DFT results

Compound, Space group, System, Method, Remark, Result, lab value
BaTiMnAs2O, Pmmm, -, r²SCAN, -, ΔHf -1.54 eV per atom, -
MgOsO4, P2/c, -, r²SCAN, -, mean interatomic distance between osmium and its 6 nearest neighbouring atoms 1.914 angstrom, -
TiSn3C4, P3m1, -, r²SCAN, -, electron effective mass m* 0.67 m₀, -
ordered Ba0.5Sr0.5PtO3, Amm2, -, GGA-PBEsol, -, electron effective mass m* 1.53 m₀, -
YSO, Cmce, -, ωB97X, -, theoretical bandgap energy 7.20 eV, -
Ca2Ag, I4/mmm, -, GGA-PBEsol, -, ΔHf -0.20 eV per atom, -
ordered RbLiMg0.5Zn0.5Se2, C222, -, GGA-PBEsol, without LO-TO splitting, highest Γ-point phonon frequency 420 cm⁻¹, -
tricalcium tungstate, C2/m, -3% uniaxial strain parallel to [100], r²SCAN, -, "E(ε) − E(0) 7.593 meV atom⁻¹; uniaxial stress (+ tensile, − compressive) -6.238 GPa", -
C2I4S2, P21/c, -, DFT-LDA, doubtful: it includes the strain energy of another functional's geometry, ΔHf 0.24 eV per atom, -
ordered Hf0.5Zr0.5O2, I-4m2, -, HSE, -, theoretical bandgap energy 5.71 eV, -
MgSb2, Pna2_1, -, PET-OMat-S (machine-learned potential), -, ΔHf -0.11 eV per atom, -
Ga2IBr, C2/m, -, r2SCAN+D3(BJ), -, harmonic average of the effective mass of holes over crystal directions 0.191 m₀; polycrystalline shear modulus in the Voigt-Reuss-Hill approximation 7.88 GPa; aggregate Young's modulus Y (VRH) 20.10 GPa; Voigt-Reuss-Hill Poisson ratio ν_VRH 0.276, -
FeMn4Ge3, P4/mmm, -, GGA-PBEsol, -, theoretical bandgap energy 0.00 eV, -
rock salt rubidium chloride, -, -, PET-OMAD-S (machine-learned potential), without LO-TO splitting, highest Γ-point phonon frequency 111 cm⁻¹, "RbCl (Fm-3m): highest zone-centre phonon = 118 cm⁻¹ (film, far-infrared transmission)"
BaScTe2F, P4/mmm, -, r²SCAN, without LO-TO splitting, highest Γ-point phonon frequency 297 cm⁻¹, -
hydrogen, Pa-3, 1 GPa, GW (G₀W₀@r2SCAN), -, theoretical lowest direct bandgap 15.45 eV, "H2 (solid, P63/mmc) at ambient pressure: optical gap = 11.1 eV (solid hydrogen, absorption edge, approximate)"
ordered Sr2Cd0.5Hg0.5As2, Cm, -, DD-RSH-CAM+SOC, -, theoretical lowest direct bandgap 0.883 eV, -
LaIn2SbTe6, Pm, -, r2SCAN+rVV10, -, atomic volume 36.7 Å³/atom, -
TaPt, Cmcm, -3% equibiaxial strain in (010), PET-OMAD-S (machine-learned potential), without LO-TO splitting, highest Γ-point phonon frequency 217 cm⁻¹, -
Rb2NbSeBr3Cl2, Fmm2, -, GGA-PBEsol, -, ΔHf -1.45 eV per atom, -
ordered MgZn0.25Cd0.75In, P-43m, -, PET-OMAD-S (machine-learned potential), -, minimum optical phonon frequency ω_min at the Γ point (imaginary modes negative) 53.25 cm⁻¹, -
NiAs-type IrSn, P63/mmc, -, BEEF-vdW, without LO-TO splitting, highest Γ-point phonon frequency 161 cm⁻¹, -
KRbZnSe2, Ima2, -, GGA-PBEsol, -, K0 22 GPa, -
Ba2Zn3Sn, Pmm2, -, GGA-PBEsol, without LO-TO splitting, highest Γ-point phonon frequency 178 cm⁻¹, -
K4SnGeSe2Te2, Pm, -, GGA-PBEsol, -, atomic volume 36.6 Å³/atom, -
Zr2FeAl3, R-3m, -, HSE, -, theoretical bandgap energy 0.00 eV, -
LaCuZn2, R3m, -, rMS-RPBEl, doubtful: it includes the strain energy of another functional's geometry, ΔHf -0.26 eV per atom, -
Nb2Mn3Ge, R-3m, -, HSE, -, theoretical bandgap energy 0.00 eV, -
CuScSn, P6_3mc, -, PET-OMAD-S (machine-learned potential), -, minimum optical phonon frequency ω_min at the Γ point (imaginary modes negative) 99.27 cm⁻¹, -
Hg3As2BrCl, P1, -, QSGW, -, theoretical bandgap energy 1.72 eV, -
CsHO, Cmc2_1, -, r2SCAN+D3(BJ), -, theoretical lowest direct bandgap 4.561 eV, -
ordered Ti0.5Zr0.5In0.5Ga0.5, P4mm, -, SevenNet-l3i5 (machine-learned potential), doubtful: it relaxed to a cell whose proportions differ from the given one's by over 8%, elastic stiffness c44 30.46 GPa; Voigt-Reuss-Hill Poisson ratio ν_VRH 0.409; longitudinal sound velocity vl (polycrystalline) 4.151 km s⁻¹; shear sound speed (polycrystalline) 1.631 km s⁻¹; Debye temperature derived from elastic moduli 205.9 K, -